{"compound": "rhombohedral TaAgO3", "space_group": "#161", "method": "LAK", "energy of formation [eV/atom]": -2.37}
{"compound": "Co2Sc", "space_group": "#227", "method": "rev-vdW-DF2", "net moment [μB/atom]": 0.54}
{"compound": "YAB (YAl3(BO3)4)", "space_group": "R32", "method": "HSE06+D3", "elastic constant C33 [GPa]": 283, "elastic constant C44 [GPa]": 77.3, "elastic constant C66 [GPa]": 104, "measured": "C33 270.9 GPa (295 K, ultrasonic pulse-echo), C44 74.9 GPa (295 K, ultrasonic pulse-echo)"}
{"compound": "perovskite SrGeO3", "method": "HSE", "energy of formation [eV/atom]": -2.27}
{"compound": "alpha-Sn", "space_group": "Fd-3m", "method": "OFR2", "remark": "without LO-TO splitting", "top optical phonon [cm-1]": 186, "measured": "Sn (alpha-Sn, diamond structure, Fd-3m): highest zone-centre phonon 197 cm⁻¹ (film, Raman spectroscopy)"}
{"compound": "Cs2ZnSn3Se8", "space_group": "P212121", "system": "on the r2SCAN+rVV10 structure", "method": "r2SCAN0", "calculated band gap [eV]": 2.88, "measured": "band gap 2.12 eV (orthorhombic)"}
{"compound": "trogtalite (CoSe2)", "method": "r2SCAN+D3", "net moment [μB/atom]": 0.33}
{"compound": "Rb2CO3", "space_group": "#14", "method": "optB86b-vdW", "energy of formation [eV/atom]": -1.88, "measured": "formation enthalpy -1179 kJ/mol (298 K)"}
{"compound": "ZnBi2B2O7", "space_group": "#32", "method": "AM05", "bulk modulus [GPa]": 94}
{"compound": "LiNO3", "space_group": "#167", "method": "optB88-vdW", "volume [Å³/atom]": 9.5}
{"compound": "pyrite-type RhSe2", "space_group": "#205", "method": "r2SCAN+rVV10", "cohesive energy [eV per atom]": 4.22}
{"compound": "Mo2S3", "space_group": "#11", "method": "PBE0", "spin moment of Mo [μB]": 0.17}
{"compound": "Heusler MnRu2Si", "space_group": "#225", "method": "B3LYP", "remark": "in its own antiferromagnetic order", "net moment [μB/atom]": 0.00}
{"compound": "Cd4As2Br3", "space_group": "#205", "method": "r²SCAN", "energy of formation [eV/atom]": -0.64}
{"compound": "LiI", "space_group": "Fm-3m", "method": "r2SCAN+rVV10", "bulk modulus [GPa]": 23, "measured": "bulk modulus 17.26 GPa (298 K, isothermal)"}
{"compound": "layered LiCoO2", "space_group": "R-3m", "method": "rev-vdW-DF2", "elastic constant C33 [GPa]": 224, "elastic constant C44 [GPa]": 61.4, "elastic constant C66 [GPa]": 127}
{"compound": "GaDy4SbS9", "space_group": "#41", "method": "r2SCAN+rVV10", "remark": "4f levels left out", "calculated band gap [eV]": 2.56, "measured": "band gap 2.58 eV (orthorhombic)"}
{"compound": "K2ZnC4N4", "space_group": "#227", "method": "HSEsol", "energy of formation [eV/atom]": -0.10, "measured": "formation enthalpy -0.09422 eV/atom (298 K)"}
{"compound": "In2Na2GeS6", "space_group": "#9", "method": "r2SCAN+D4", "volume [Å³/atom]": 25.2, "measured": "volume 25.07 Å³/atom (293 K, diffraction)"}
{"compound": "Tb2Ba3P4S16", "space_group": "#60", "method": "vdW-DF3-opt2", "remark": "4f levels left out", "calculated least direct gap [eV]": 2.22}
{"compound": "andradite (Fe2Ca3Si3O12)", "method": "AM05", "lattice constant a [Å]": 12.072, "measured": "a = 12.04 Å (garnet)"}
{"compound": "rutile ZnF2", "space_group": "P42/mnm", "method": "optB88-vdW", "elastic constant C33 [GPa]": 188, "elastic constant C44 [GPa]": 34.0, "elastic constant C66 [GPa]": 79.5, "measured": "C33 192.2 GPa, C44 39.5 GPa, C66 80.7 GPa"}
{"compound": "C15 ZrMo2", "space_group": "Fd-3m", "method": "r2SCAN+rVV10", "isotropic shear modulus [GPa]": 61.8, "isotropic Young's modulus [GPa]": 168, "isotropic Poisson's ratio": 0.360, "elastic constant C11 [GPa]": 271, "elastic constant C12 [GPa]": 164, "elastic constant C13 [GPa]": 164, "measured": "shear modulus 66.1 GPa (C15 Laves, polycrystal, sample with 5% Mo, corrected for porosity, ultrasonic pulse-echo)"}
{"compound": "Ga3Co", "space_group": "#136", "method": "vdW-DF2", "lattice constant a [Å]": 6.487, "lattice constant c [Å]": 6.824, "measured": "a = 6.242, c = 6.441 Å (powder X-ray diffraction with Si internal standard)"}